r2SCAN gives the (101) surface of LiAc2AgO4 [P4/mmm] a surface energy σ of 0.79 J m-2.

r2SCAN gives AuC₈N₁₆Na₁₅ [Cm, monoclinic] (no spin) a ρ_calc of 2.72 g cm⁻³ and an atomization energy per atom of 4.42 eV/atom.

r²SCAN+rVV10 gives La2SbN [C2/c] a bulk modulus of 46 GPa.

r²SCAN+rVV10 predicts that Be2SnGe2As2Te [P-4m2] has an atomic volume of 22.4 Å³ per atom.

HSE06 gives Mg₄O₁₀Ti₃ [P1̄, triclinic] an atomic volume of 10.9 Å³ per atom.

r2SCAN predicts that La₅Tl₃ [P4/ncc, tetragonal] has an atomic volume of 33.3 Å³ per atom.

r²SCAN+U predicts that AgFeMo₂O₈ [C2/c, monoclinic] has an atomic volume of 14.8 Å³ per atom.

HSE06 predicts that CaP₂Si [I4̄2d, tetragonal] has a calculated min. direct gap of 2.27 eV.

r²SCAN+rVV10 predicts that Au₂Cs₂Sb₃SnYb₆ [P4mm, tetragonal] has an atomic volume of 31.6 Å³ per atom.

PBEsol gives NbNi₆Zr (102) [Pmm2, orthorhombic] (no spin) a surface energy σ of 2.45 J m-2.

r²SCAN+U gives O₁₆Sn₉Ti₃ [C222, orthorhombic] a bulk modulus of 71 GPa.

r2SCAN predicts that Fe₃Pd (211) [Fm3̄m, cubic] has a workfunction of 4.25 eV.

r²SCAN+rVV10 gives Hg₇Mg₈RuS₈Se₈ [Cm, monoclinic] a ρ_calc of 5.29 g cm⁻³ and an atomization energy per atom of 3.09 eV/atom.

r2SCAN gives CsSe₄Ta₂ [Pmm2, orthorhombic] a γ (most stable face and termination) of 0.19 J m-2 and a Φ (lowest-energy face, lowest-energy termination) of 2.48 eV.

r2SCAN predicts that CsCu₃O₄ [Cmmm, orthorhombic] has a shear modulus of 25 GPa and a modulus of elasticity of 65 GPa.

r²SCAN+rVV10 predicts that AsBr₃Rb₄ [P2₁, monoclinic] has a formation energy per atom of -1.59 eV/atom.

PBEsol predicts that CuZnP [F-43m] has a formation energy per atom of -0.09 eV/atom.

learned potential, on a structure that it relaxed and DFT didn't gives Heusler Co₂FeGa (110) (slab: large) a C adsorption energy from a machine-learned potential (geometry optimized with that potential, not DFT) of 1.71 eV, an O adsorption energy from a machine-learned potential (geometry optimized with that potential, not DFT) of -0.34 eV and an E_ads(C) − E_ads(O) from an MLIP (MLIP-relaxed structure, no DFT relaxation) of 2.05 eV.

PBEsol gives Al₈Lu₃Tm [R3m, rhombohedral] a mean E_vac for a set of vacancies of 1.78 eV.

r2SCAN predicts that CdCsScSe₃ [Cmcm, orthorhombic] has a shear modulus of 17 GPa and a modulus of elasticity of 43 GPa.

r²SCAN+rVV10 predicts that O₂Te [P2₁2₁2₁, orthorhombic] has a formation energy per atom of -1.12 eV/atom. When O2Te (P41212) is measured, the formation enthalpy is -77.1 kcal/mol (298 K).

r2SCAN gives Ba₇Co₂Nb₂O₂₁Ta₃ [R3̄m, rhombohedral] a ρ_calc of 7.39 g cm⁻³, an energy above the convex hull of competing phases of 39 meV/atom, an atomization energy per atom of 6.45 eV/atom and a DOS(EF) of 0.07 per eV per atom.

r²SCAN+U+rVV10 gives Cu5O6 [C2/m] a ρ_calc of 5.94 g cm⁻³, an energy above the convex hull of competing phases of 90 meV/atom and a DOS(EF) of 0.14 per eV per atom.

HSE06 predicts that triclinic BiNbO₄ has a calculated bandgap energy of 3.83 eV. Experimentally, it has a band gap of 3.36 eV (powder, diffuse reflectance).

HSEsol predicts that LaS₃Sb [R3c, rhombohedral] has a total magnetic moment per atom of 0.00 Bohr magnetons per atom.

r²SCAN+rVV10 gives half-Heusler AgMgSb a bulk modulus of 69 GPa.

r²SCAN+U predicts that the (01-18) surface of La2FeAlO6 [R-3] has a surface energy σ of 1.44 J m-2.

HSE06 gives BaHfPSb [P4/nmm, tetragonal] a calculated bandgap energy of 0.00 eV.

r²SCAN+rVV10 predicts that HfLa₂ [I4/mmm, tetragonal] has a formation energy per atom of 0.20 eV/atom.

r2SCAN gives Zr30In5CBi18 [R-3m] a bulk modulus of 100 GPa.

r2SCAN predicts that LuSn2NbO6 [R3] has a ρ_calc of 5.57 g cm⁻³, an energy above the convex hull of competing phases of 142 meV/atom and an atomization energy per atom of 5.91 eV/atom.

r2SCAN gives As₂GaKO₇ (001) [P1̄, triclinic] (remark: perhaps lowered by a distortion) a surface energy σ of 0.49 J m-2.